DFT results

zinc-blende indium nitride
functional: PET-OMat-S+D3(BJ) (machine-learned potential)
longitudinal acoustic velocity (polycrystalline average): 5.417 km/s
transverse elastic wave velocity in the polycrystal: 2.835 km/s
Debye temperature (elastic): 376.6 K
experiment: InN (P63mc): Debye temperature 660 K (calorimetric, fit over narrow temperature range, heat capacity Debye fit)

B2 cesium bromide
functional: DFT (PBE)
longitudinal acoustic velocity (polycrystalline average): 2.284 km/s
transverse elastic wave velocity in the polycrystal: 1.297 km/s
Debye temperature (elastic): 122.6 K
experiment: longitudinal speed of sound 2.491 km/s (CsCl type, single crystal, 286 K, Hill average of single-crystal constants, ultrasonic pulse), transverse speed of sound 1.413 km/s (CsCl type, single crystal, 286 K, Hill average of single-crystal constants, ultrasonic pulse), Debye temperature 149 K (from elastic constants, ultrasonic elastic constants at low temperature)

ordered Ga<sub>0.8</sub>Al<sub>0.2</sub>Sb<sub>0.6</sub>As<sub>0.4</sub> (space group Imm2)
functional: MACE-MPA-0 (machine-learned potential)
longitudinal acoustic velocity (polycrystalline average): 4.171 km/s
transverse elastic wave velocity in the polycrystal: 2.325 km/s
Debye temperature (elastic): 256.3 K

zinc-blende cadmium sulphide (space group F-43m)
functional: PET-OMat-S (machine-learned potential)
longitudinal acoustic velocity (polycrystalline average): 4.135 km/s
transverse elastic wave velocity in the polycrystal: 2.014 km/s
Debye temperature (elastic): 226.9 K
experiment: CdS (P63mc): transverse speed of sound 1.79 km/s, Debye temperature 215 K (from elastic constants, low-temperature limit, T = 0); CdS (hexagonal, point group 6mm, P63mc): longitudinal speed of sound 4.5 km/s (single crystal, extensional mode)